DFT results

Task: estimate the GGA-PBEsol result for ordered Sn0.5Ge0.125Si0.375 (#160) (+1% biaxial strain in the (0001) plane, other dimensions held).
Answer: avg. NN distance rNN 2.568 Å, minimum first-shell coordination distance d_min of Ge 2.549 Å and maximum distance from Ge to its first-shell neighbors 2.657 Å

Task: estimate the LDA result for GaMg6LiO8 (#123).
Answer: computed band gap 2.5 eV

Q: What does GGA-PBEsol give for NiCoW2 (#47) (on the lattice of W2PtNi)?
A: The mean density of states in a window of roughly ±0.2 eV centred on EF is 0.843 states/eV per atom and the mean Fermi speed is 3.492 10⁵ m/s.

Task: estimate the LDA result for YNaAsBr (#160).
Answer: lowest zone-centre optic mode frequency (negative when imaginary) 75.49 cm^-1

Q: What does revPBE+D3 give for Zn3Cd3MgO7 (#8) (-0.8% uniaxial strain along [001])?
A: The computed band gap is 0.5 eV.

Task: estimate the GGA-PBE result for In2Ga5AlN8 (P3m1) (+1.6% biaxial strain in the (0001) plane).
Answer: me* 0.12 m_0

Task: estimate the PET-OMAD-S+D3(BJ) (machine-learned potential) result for β-Sn3N4.
Answer: volume per atom 16 Å³/atom

Q: What does r²SCAN give for Nb4Ta2CN2 (#5) (+0.5% uniaxial strain along [001])?
A: The maximum distance from Nb to its first-shell neighbors is 2.179 Å and the average transverse strain is -0.145 %.

Task: estimate the AM05 result for AlGa2As3 (#8).
Answer: me* 0.03 m_0

Q: What does GGA-PBEsol give for ordered Sc0.5In0.5N (#123) (-1% uniaxial strain along [110])?
A: The mh* (harmonic average over directions) is 0.508 m_0, the elastic strain energy is 1.085 meV/atom and the uniaxial normal stress (compression negative) is -2.855 GPa.

Task: estimate the PBE0@PBE result for a two-dimensional structure of PdPtS4 (+1.5% biaxial strain in its plane).
Answer: computed minimum vertical band gap 2.430 eV

Q: What does r²SCAN+D3(BJ) give for 1T-HfTe2 (P-3m1)?
A: The lattice constant a is 3.967 Å, the c-axis lattice parameter is 6.756 Å, the mass density is 7.822 g/cm^3, the avg. NN distance rNN is 2.878 Å and the minimum distance from Hf to any other atom is 2.878 Å.
As measured, it has a = 3.951, c = 6.658 Å.